Computed values

r²SCAN+rVV10 run on C16H8F2N2O2 in P2_1/c finished: cell volume per atom = 9.6 Å^3/atom; vs measured: volume 10.15 Å³/atom (100 K, diffraction)
r²SCAN run on Rb3TeF7 in P4/mbm finished: formation energy = -2.63 eV per atom